Simulation summary

formula, symmetry, case, theory, remark, result, measured
orthorhombic Ti3NbAlCo, "Amm2, No. 38", -, PBEsol, -, formation energy -0.20 eV per atom, -
rhombohedral SiCl3, "R-3, No. 148", biaxially strained by -2.4% in the (0001) plane, PBEsol+D3(BJ), -, calculated smallest direct gap 5.163 eV, -
rhombohedral Sc2TiInO6, "R3, No. 146", under 4 GPa pressure, LAK, -, net magnetic moment 0.10 μB per atom, -
cubic Ca6AlGaO2, "Fm-3m, No. 225", -, PBEsol, -, formation energy -1.38 eV per atom, -
trigonal VTaCSe2, "P3m1, No. 156", -, r2SCAN+rVV10, -, calculated band gap 0.00 eV, -
orthorhombic Mg4LaZn, "Pmma, No. 51", -, HSE12s, -, density of states within about 0.4 eV of the Fermi level 0.432 states/eV per atom, -
tetragonal Au3Mg4, "I4/mmm, No. 139", -, HSE06, -, volume 18.7 Å³ per atom, -
vacancy-ordered double perovskite Rb2SeBr6, -, -1.2% uniaxial strain parallel to [111], LDA, doubtful, hole mass (harmonic mean over directions) 1.126 m_e, -
orthorhombic La4PtSe3, "Cmmm, No. 65", -0.5% uniaxial strain parallel to [010], v2-sregTM, -, calculated band gap 0.00 eV, -
cubic Ba2ScAuS6, "Fm-3m, No. 225", -, MACE-MPA-0 (machine-learned potential), -, lowest optical phonon at the zone centre (negative if imaginary) -84.42 cm⁻¹, -
hexagonal Sn4C2TeSe, "P-6m2, No. 187", -, SevenNet-l3i5 (machine-learned potential), doubtful: it relaxed to a cell whose proportions differ from the given one's by over 8%, elastic constant C44 8.14 GPa; Poisson's ratio (Hill average) 0.382; longitudinal speed of sound in a polycrystal 3.095 km/s; transverse speed of sound in a polycrystal 1.355 km/s; elastic Debye temperature 164.6 K, -
kesterite-type Cu2ZnSiS4, -, with the lattice vectors of Cu2ZnGeS4, TASK, -, calculated smallest direct gap 2.555 eV, "unstrained Cu2ZnSiS4 (wurtz-stannite, Pmn21): smallest direct gap = 3.32 eV (300 K)"
In2O3, Cmc21, -, HSE06, -, calculated smallest direct gap 2.709 eV, "In2O3 (cubic, Ia-3): band gap = 2.8 eV"
TiSn3SSe7, P3m1, -, rVV10, -, formation energy -0.49 eV per atom, -
hexagonal TiZnAl, "P63/mmc, No. 194", +1% uniaxial strain parallel to [1-100], PBEsol, doubtful, density of states within about 0.2 eV of the Fermi level 0.509 states/eV per atom, -
triclinic NiGeO2, "P1, No. 1", -, LDA, doubtful: it includes the strain energy of another functional's geometry, formation energy -1.19 eV per atom, -
rhombohedral Hf3V2C2N3, "R3m, No. 160", -, PBEsol, -, volume 10.5 Å³ per atom, -
Cu2O, Imma, +0.5% biaxial strain in the (010) plane, r2SCAN, -, longest distance from O to its first shell of neighbours 1.867 Å; strain normal to the (010) plane -0.129 %, -
tetragonal Hf2Ni2Au, "P4/mbm, No. 127", biaxially strained by -3% in the (100) plane, PBEsol, -, "density of states within about 0.2 eV of the Fermi level 0.505 states/eV per atom; energy relative to the unstrained cell 26.49 meV/atom; mean in-plane stress, positive in tension -9.466 GPa", -
trigonal PbMn2F6, "P-31m, No. 162", magnetic moments reversed on every other (11-20) plane, PBEsol, -, calculated band gap 2.20 eV, -
monoclinic In5Te6, "C2/m, No. 12", -, HSE06, -, volume 30.9 Å³ per atom, -
AgAuS2, C2/m, -, r2SCAN+D3(BJ), -, volume 20.0 Å³ per atom, -
gray As, R-3m, +1% uniaxial strain along [1-100], PET-OMAD-S+D3(BJ) (machine-learned potential), doubtful: it relaxed to a cell whose proportions differ from the given one's by over 8%; without LO-TO splitting, highest zone-center phonon frequency 227 cm⁻¹, "unstrained As (R-3m): highest zone-centre phonon = 257 cm⁻¹ (A1g mode, crystalline As, Raman spectroscopy)"
tetragonal Pt4NiAg, "P4/mmm, No. 123", magnetic moments reversed on every other (001) plane, r2SCAN, -, lattice constant a 2.751 Å; lattice constant c 11.81 Å; density 17.60 g/cm³; mean distance to the nearest neighbour 2.677 Å, -
rhombohedral NaLiCa2Cl6, "R3, No. 146", -, r2SCAN, -, volume 24.7 Å³ per atom, -
tetragonal La2IrIn8, "P4/mmm, No. 123", -1% uniaxial strain parallel to [110], r2SCAN, -, mean transverse strain 0.274 %, -
monoclinic Ag4Zn2Sn2SOTe6, "Cm, No. 8", -, r2SCAN, -, calculated band gap 0.00 eV, -
LaYZn2Ga2, P-3m1, -, HSE03, -, calculated band gap 0.00 eV, -
monoclinic Ag2VPO6, "C2/m, No. 12", biaxially strained by -1% in the (100) plane, PET-MAD-S 1.6 (machine-learned potential), -, volume 12.1 Å³ per atom, unstrained Ag2VPO6 (C2/m): volume = 12.33 Å³/atom (diffraction)
cubic NaRhAs, "P213, No. 198", -, HSE06, -, calculated band gap 0.00 eV, -
trigonal Hg2Al3, "P-3m1, No. 164", -, PET-OMAD-S (machine-learned potential), -, lowest optical phonon at the zone centre (negative if imaginary) 31.28 cm⁻¹, -
Ca2ZnSb2, C2/m, +1% biaxial strain in the (010) plane, r2SCAN, -, longest distance from Zn to its first shell of neighbours 3.129 Å; strain normal to the (010) plane -0.538 %, -